DFT results

When hexagonal ordered MoS₁.₅Te₀.₅ (P-6m2, no. 187) (+1% biaxial strain parallel to (0001)) is calculated with PBE+D3(BJ), the mean atomic volume is 19.1 Å^3/atom.
We ran DFT-LDA on hexagonal Ni₆GaSn (P-6m2, no. 187) (+2.4% biaxial strain parallel to (0001)) and found that its mean atomic volume is 11.7 Å^3/atom.
We ran GFN1-xTB (tight binding) on rhombohedral Al₇P₃As₂Sb₂ (R3m, no. 160) (-1.5% biaxial strain parallel to (0001)) and found that its mean atomic volume is 22.0 Å^3/atom.
When monoclinic Ag₂In (Cm, no. 8) is calculated with r²SCAN, the mean atomic volume is 19.0 Å^3/atom.
When TiGeSi2N4O2 (P1) is calculated with GGA-PBEsol, the mean atomic volume is 13.6 Å^3/atom.
When tetragonal BaAu₂Se₂ (I4/mmm, no. 139) is calculated with WC, the mean atomic volume is 24.1 Å^3/atom.
We ran GGA-PBE on rhombohedral EuMnO₂ (R-3m, no. 166) (remark: not the ground state) and found that its mean atomic volume is 13.6 Å^3/atom.
We ran PET-OMAD-S (machine-learned potential) on γ-CuBr (F-43m, no. 216) (+3% biaxial strain parallel to (001)) and found that its mean atomic volume is 22.0 Å^3/atom. Measurements on unstrained CuBr (F-43m) find a volume of 23.09 Å³/atom (diffraction).